compound, symmetry, system, lab value, method, remark, theoretical band gap [eV]
1T-TiTe2, P-3m1, -, "band gap = 0 eV (metallic, no gap)", LDA (VWN), -, 0.0
monoclinic Ba₂LaNbSe₆, "C2/m, #12", -, -, PBE0@PBE, -, 2.1
orthorhombic KScHf₂O₆, "Amm2, #38", at 10 gigapascals, -, SCAN, -, 4.0
Ti5S8, C2/m, -, -, revPBE, -, 0.0
monoclinic BiSbSeTe₂, "Cm, #8", uniaxial [100] strain of -2.4%, -, PBEsol+D3(BJ), doubtful: the gap is so narrow that the bands may be crossed or inverted, 0.1
trigonal ordered Ge₀.₈₇₅Sn₀.₁₂₅, "P3m1, #156", ε_biax = +3% in the (0001) plane, "Ge0.875Sn0.125 (alloy, Fd-3m): band gap = 0.44 eV (film, 295 K, micro-photoluminescence peak of the direct band-edge emission)", GGA-PBE, -, 0.0
tetragonal ordered Ge₀.₂Si₀.₈C, "I4̄m2, #119", uniaxial [110] strain of -2.4%, -, GGA-PBEsol, -, 0.9
tetragonal tin dioxide (SnO₂), "P4₂/nmc, #137", in the unit cell of ZrO₂, unstrained SnO2 (phase not stated): band gap = 3.5 eV (before swift heavy ion irradiation), HSE06 hybrid DFT, -, 2.4
Ga5SbN4As2, P3m1, -, -, r2SCAN meta-GGA, -, 0.0
rhombohedral Al4C3, R-3m, -, "band gap = 2.3 eV (single crystal, optical absorption)", WC, -, 1.3
orthorhombic Au₄PbSnP₄, "Amm2, #38", ε_biax = -2.25% in the (001) plane, -, r2SCAN meta-GGA, -, 0.0
ordered In₀.₇₅Ga₀.₂₅Se, -, nanosheet, -, HSE06@PBE, -, 2.4